compound  symmetry  theory  volume [Å³/atom]  measured
Pt₂Al₃  P3̄m1, no. 164  PET-MAD (a learned potential that was trained on r2SCAN), at its own relaxed structure and not DFT's  16  -
perovskite KTaO₃  -  BEEF-vdW  13  volume = 12.69 Å³/atom (298 K, diffraction)
Hf₅Sn₃  P6₃/mcm, no. 193  revPBE+D3  21  volume = 22.19 Å³/atom (diffraction)
rock-salt VO  -  rev-vdW-DF2  9  volume = 8.74 Å³/atom (diffraction)
RhSi  P2₁/c, no. 14  RPBE  14  volume = 13.04 Å³/atom (diffraction)
cementite (Fe3C)  Pnma  AM05  9  volume = 9.70 Å³/atom (320 K, diffraction)
B2 YIr  Pm3̄m, no. 221  r2SCANh  20  volume = 19.65 Å³/atom (diffraction)
rock-salt CaSe  -  BEEF-vdW  27  -